First-principles data

With DFT-r2SCAN, we obtain for Ag2HgSnS2Se2 (Fmm2) (-1.2% biaxial strain in the (001) plane) a lowest optical phonon frequency at Γ (imaginary shown as negative) of 15.35 cm⁻¹.
Calculations on Mg2AuAg (Fm-3m) (initially in the Fm-3m phase) with RPA@r²SCAN yield a formation energy from the elements of -0.4 eV/atom.
With DFT-PBEsol, we obtain for ScCuOSe (P4/nmm) a total (electronic + ionic) dielectric constant of 30.
With DFT-PBEsol, we obtain for ordered Cs0.5K1.5AuBi (Pm) a mean atomic volume of 36 Å^3/atom.
With DFT-r2SCAN, we obtain for ScPtC2 (P4/nmm) a density of states N(E) averaged over approximately EF ± 0.2 eV of 0.268 states/eV per atom.
Calculations on ScMoN3 (Ama2) (+1.5% biaxial strain in the (100) plane) with DFT-HSE06 yield an a of 3.540 Å, a b lattice parameter of 14.50 Å, a cell parameter along the c axis of 5.147 Å, a crystallographic density Dx of 4.599 g/cc, a mean distance to the closest neighbouring atom of 1.892 Å and a minimum first-shell distance around N of 1.761 Å.
Calculations on CaCdCu4O6 (Pmm2) with PBEsol+D3(BJ) yield a density of states N(E) averaged over approximately EF ± 0.4 eV of 0.292 states/eV per atom.
With evGW0@r²SCAN, we obtain for MgGa2Se4 (Fd-3m) a computed direct band gap of 1.712 eV. Experimentally, MgGa2Se4 (defect chalcopyrite-like, tetragonal, I-4) has a band gap of 2.96 eV (powder, 300 K, UV-Vis-NIR diffuse reflectance).
With DFT-PBEsol, we obtain for ordered Na0.5Li0.5SnBr3 (R3) a lowest optical phonon frequency at Γ (imaginary shown as negative) of 39.58 cm⁻¹, a ⟨ε∞⟩ of 4.844, an isotropically averaged refractive index n(λ → ∞) of 2.201 and a birefringence Δn (ne − no) of 0.001.
With HSE03, we obtain for TiV5C4N2 (C2) a mean atomic volume of 9 Å^3/atom.
With DFT-PBEsol, we obtain for Pd2Cu2Zn (I4/mmm) a density of states N(E) averaged over approximately EF ± 0.2 eV of 0.249 states/eV per atom, a Hill shear modulus of 58.33 GPa, a polycrystalline Young's modulus (Hill) of 157.5 GPa, a C11 of 225.5 GPa, a C12 of 139.7 GPa and a C13 of 162.0 GPa.
Calculations on GaAl6BN8 (P-4m2) (-1% biaxial strain in the (001) plane) with M06-HF yield a computed band gap of 10.0 eV.
Calculations on Rb2HSeI (P21/m) with TASK (remark: doubtful) yield a hole conductivity effective mass (directional harmonic mean) of 2.854 m0.
Calculations on SrB2PtO6 (R-3) with DFT-r2SCAN (remark: without LO-TO splitting) yield a highest optical phonon frequency at Γ of 1277 cm⁻¹.
Calculations on ScTiMo4 (F-43m) with optB88-vdW yield a density of states N(E) averaged over approximately EF ± 0.2 eV of 0.805 states/eV per atom.
With DFT-r2SCAN, we obtain for AgI (Fm-3m) a highest Γ-point phonon frequency of the simulation cell of 102.5 cm⁻¹.
With rVV10, we obtain for ordered PtS0.5Se1.5 (Cm) (at p = 4 GPa) a lowest optical phonon frequency at Γ (imaginary shown as negative) of 90.01 cm⁻¹.
Calculations on K2NaNbO8 (I-42m) with DFT-r2SCAN yield a crystallographic density Dx of 3.203 g/cc, a mean distance to the closest neighbouring atom of 1.810 Å, an a of 6.686 Å, a cell parameter along the c axis of 7.471 Å and an average Nb-site bond length (8 nearest neighbors) of 2.031 Å.
Calculations on CdI2-type GeI2 (P-3m1) (+1.5% biaxial strain in the (0001) plane, other dimensions held) with DFT (LDA) yield a ΔE vs. the undeformed cell of 2.484 meV/atom and an average in-plane stress (σxx + σyy)/2 (tensile > 0) of 0.847 GPa.
Calculations on TiGe (Cmcm) with DFT-r2SCAN yield a mean atomic volume of 16 Å^3/atom.
Calculations on TiAs2O6Cl2 (P-3) with GW (G0W0 from PBEsol) yield a computed direct band gap of 5.321 eV.
With DFT (LDA), we obtain for Ca2In2S5 (P-3m1) ((0001)-plane biaxial strain: +1.6%) a mean atomic volume of 24 Å^3/atom.
With r²SCAN+D3(BJ), we obtain for CaSrMgMoO6 (F-43m) (remark: without LO-TO splitting) a highest optical phonon frequency at Γ of 877 cm⁻¹.
With DFT-PBEsol, we obtain for In2GaAlSb4 (R3m) a formation energy from the elements of -0.1 eV/atom.
With DFT-r2SCAN, we obtain for RbRhSe2 (R-3m) a hole conductivity effective mass (directional harmonic mean) of 1.123 m0.
Calculations on anatase TiO2 ((100)-plane biaxial strain: +1%) with GFN1-xTB (tight binding) yield a computed direct band gap of 1.742 eV. Experimentally, unstrained TiO2 (anatase, I41/amd) has a smallest direct gap of 3.5 eV.
With DFT-PBEsol, we obtain for V5Mo2 (I4/mmm) (at p = 10 GPa) (remark: without LO-TO splitting) a highest optical phonon frequency at Γ of 317 cm⁻¹.
With DFT-PBEsol, we obtain for ScAuS2 (R3m) an electron band mass of 0.42 m0.
Calculations on ordered Fr3TeSe0.5S0.5 (P3) with DFT-PBEsol yield a computed band gap of 1.3 eV.
With AM05, we obtain for ordered Ta0.5Nb0.5C (Pmmn) a computed band gap of 0.0 eV.
Calculations on K2Na2TiTe4 (C222) with DFT-r2SCAN (remark: doubtful) yield an electron band mass of 3.19 m0.
Calculations on FrNa4Br5 (Immm) with DFT-r2SCAN yield an electron band mass of 0.35 m0.